Simulation summary

When Pb incorporated on the Na sublattice in Na2MgH4Se2O10 in #2 (on 1 of 4 sublattice sites) is calculated with PBEsol (remark: doubtful), the calculated widest band gap in the vicinity of the Fermi level is 1.326 eV. When GaAl5P6 in #146 is calculated with GW (G₀W₀@r²SCAN), the calculated widest band gap in the vicinity of the Fermi level is 2.687 eV and the calculated energy separation between the highest filled and lowest empty states is 2.687 eV. When a neutral Te-site vacancy (site 3 of 4) in CdZn7Se2Te6 in #25 (supercell of 32 atoms) is calculated with PBEsol, the calculated widest band gap in the vicinity of the Fermi level is 0.678 eV and the calculated energy separation between the highest filled and lowest empty states is 0.678 eV. We ran r²SCAN+D4 on a neutral native Se interstitial in In2SeS in #156 (supercell of 36 atoms) and found that its calculated widest band gap in the vicinity of the Fermi level is 0.891 eV and its calculated energy separation between the highest filled and lowest empty states is 0.891 eV. Experimentally, GeBi2Te4 (R-3m) has a band gap of 0.18 eV. When GeBi2Te4 in R-3m is calculated with ωB97X, the calculated widest band gap in the vicinity of the Fermi level is 4.638 eV and the calculated energy separation between the highest filled and lowest empty states is 4.638 eV. We ran HSE06 on ZnGa2SSe3 in P1 and found that its calculated widest band gap in the vicinity of the Fermi level is 2.701 eV and its calculated energy separation between the highest filled and lowest empty states is 2.701 eV. When Hg incorporated on the Zn sublattice in CdZnSi2P4 in #82 (on 1 of 5 sublattice sites) is calculated with DD-RSH-CAM, the calculated widest band gap in the vicinity of the Fermi level is 2.074 eV and the calculated energy separation between the highest filled and lowest empty states is 2.074 eV. We ran HSE06 on neutral Hf on the Ti site (site 1 of 2) in HfTi3O8 in #71 (supercell of 36 atoms) and found that its calculated widest band gap in the vicinity of the Fermi level is 3.610 eV and its calculated energy separation between the highest filled and lowest empty states is 3.610 eV. We ran DD-RSH-CAM on Be2Zn3S3Se2 in R3m and found that its calculated widest band gap in the vicinity of the Fermi level is 3.805 eV and its calculated energy separation between the highest filled and lowest empty states is 3.805 eV. In experiments on undoped TiCu3O4 (phase not stated), the optical gap is 2.15 eV ((Ahν)^1/2 plot, UV-Vis DRS Tauc plot). We ran r²SCANh on a neutral Cu-site vacancy (site 1 of 3) in TiCu3O4 in #10 (supercell of 32 atoms) (remark: doubtful: the run may have ended in a false, metastable or unconverged electronic or spin state) and found that its calculated widest band gap in the vicinity of the Fermi level is 1.211 eV and its calculated energy separation between the highest filled and lowest empty states is 0.000 eV. In the lab, undoped AgGaS2 (I-42d) shows a band gap of 2.65 eV. We ran B3LYP on Mo incorporated on the Ga sublattice in tetragonal AgGaS2 (on 1 of 10 sublattice sites) and found that its calculated widest band gap in the vicinity of the Fermi level is 1.226 eV, its calculated energy separation between the highest filled and lowest empty states is 1.226 eV, its net spin magnetic moment per cell is 1 μ_B and its maximum local spin moment is 0.669 μ_B. When BeZn8Te9 in #8 (close dopant pair) is calculated with HSE06, the calculated widest band gap in the vicinity of the Fermi level is 2.399 eV, the calculated energy separation between the highest filled and lowest empty states is 2.399 eV and the pairwise interaction energy ΔE_int (positive = repulsive) is -0.005 eV. We ran HSE06 on a neutral O-site vacancy in K2NiPbN6O12 in #202 (supercell of 44 atoms) and found that its calculated widest band gap in the vicinity of the Fermi level is 2.201 eV, its calculated energy separation between the highest filled and lowest empty states is 2.201 eV, its net spin magnetic moment per cell is 4 μ_B and its maximum local spin moment is 1.635 μ_B. As measured, undoped V2O5 (Pmmn) has an optical gap of 2.31 eV (powder, diffuse reflectance). We ran PBEsol on Si incorporated on the vanadium sublattice in B-V2O5 (on 1 of 8 sublattice sites) (remark: doubtful) and found that its calculated widest band gap in the vicinity of the Fermi level is 1.204 eV. When neutral Tl on the Bi site in ScTl2BiSe4 in #10 (supercell of 32 atoms) is calculated with HSE06 (remark: doubtful), the calculated widest band gap in the vicinity of the Fermi level is 0.217 eV. When Bi substituting for Co in Co2P2O7 in C2/m (1 in 6) is calculated with HSE06, the calculated widest band gap in the vicinity of the Fermi level is 3.252 eV, the calculated energy separation between the highest filled and lowest empty states is 0.036 eV, the net spin magnetic moment per cell is 14 μ_B and the maximum local spin moment is 2.714 μ_B. We ran HSE06 on a neutral Sr-site vacancy in SrCa2PbTe4 in #10 (supercell of 32 atoms) and found that its calculated widest band gap in the vicinity of the Fermi level is 2.531 eV and its calculated energy separation between the highest filled and lowest empty states is 0.000 eV. When RbC in #62 is calculated with HISS, the calculated widest band gap in the vicinity of the Fermi level is 5.475 eV and the calculated energy separation between the highest filled and lowest empty states is 5.475 eV. When neutral Cu on the S site in BaLaCuS2Se in #63 (supercell of 36 atoms) is calculated with vdW-DF3-opt1, the calculated widest band gap in the vicinity of the Fermi level is 1.331 eV and the calculated energy separation between the highest filled and lowest empty states is 0.000 eV. When LiTl2SbCl6 in #12 is calculated with HSE06, the calculated widest band gap in the vicinity of the Fermi level is 3.796 eV and the calculated energy separation between the highest filled and lowest empty states is 3.796 eV. When Ir substituting for W in Ba3W2O9 in R-3c (1 in 4) is calculated with r2SCAN, the calculated widest band gap in the vicinity of the Fermi level is 1.753 eV and the calculated energy separation between the highest filled and lowest empty states is 1.306 eV. We ran DD-r²SCANH on Cd4Zn3Te7 in #44 and found that its calculated widest band gap in the vicinity of the Fermi level is 1.841 eV and its calculated energy separation between the highest filled and lowest empty states is 1.841 eV. We ran GW (G₀W₀@r²SCAN) on S incorporated on the O sublattice (site 2 of 2) in LiC2HO2 in #2 (on 1 of 16 sublattice sites) and found that its calculated widest band gap in the vicinity of the Fermi level is 4.819 eV and its calculated energy separation between the highest filled and lowest empty states is 4.819 eV. We ran HSE06+D3(BJ) on Bi incorporated on the Sn sublattice in HfSnS2Se2 in #164 (on 1 of 4 sublattice sites) (remark: doubtful: the moment doesn't fit the electron count, so bands are partly filled on this k-mesh) and found that its calculated widest band gap in the vicinity of the Fermi level is 0.273 eV, its calculated energy separation between the highest filled and lowest empty states is 0.000 eV, its net spin magnetic moment per cell is 0.500 μ_B and its maximum local spin moment is 0.077 μ_B. We ran TPSSh on a neutral Sn vacancy in K2CoSnO4 in I-4 (32-atom cell) and found that its calculated widest band gap in the vicinity of the Fermi level is 2.004 eV, its calculated energy separation between the highest filled and lowest empty states is 2.004 eV, its net spin magnetic moment per cell is 16 μ_B and its maximum local spin moment is 2.870 μ_B. When neutral Se on the Si site in Na2BaSiSe4 in #121 (supercell of 32 atoms) is calculated with HSE06, the calculated widest band gap in the vicinity of the Fermi level is 1.750 eV and the calculated energy separation between the highest filled and lowest empty states is 1.750 eV. When Cd substituting for Ti in TiRuO3 in P21/m (1 in 8) is calculated with PBEsol (remark: doubtful), the calculated widest band gap in the vicinity of the Fermi level is 0.464 eV. We ran TASK on Bi incorporated on the Te sublattice (site 1 of 2) in SrCa5Te6 in #12 (on 1 of 18 sublattice sites) and found that its calculated widest band gap in the vicinity of the Fermi level is 2.405 eV and its calculated energy separation between the highest filled and lowest empty states is 0.000 eV. When Rb2KTlBr4 in P2/m is calculated with HSE06, the calculated widest band gap in the vicinity of the Fermi level is 4.662 eV and the calculated energy separation between the highest filled and lowest empty states is 4.662 eV. We ran GLLB-SC on Na incorporated on the Li sublattice in layered LiNbO2 (Na doping level: 12.5%) and found that its calculated widest band gap in the vicinity of the Fermi level is 2.378 eV and its calculated energy separation between the highest filled and lowest empty states is 2.378 eV. We ran PBEsol on Ni substituting for Al in MgAl2O4 in Cmcm (1 in 20) (remark: doubtful) and found that its calculated widest band gap in the vicinity of the Fermi level is 2.977 eV. Experiment gives undoped LuVO4 (I41/amd) a band gap of 3.87 eV (luminescence excitation spectra). We ran HSE06 on Sc substituting for Lu in LuVO4 in C2/c (1 in 4) and found that its calculated widest band gap in the vicinity of the Fermi level is 4.070 eV and its calculated energy separation between the highest filled and lowest empty states is 4.070 eV.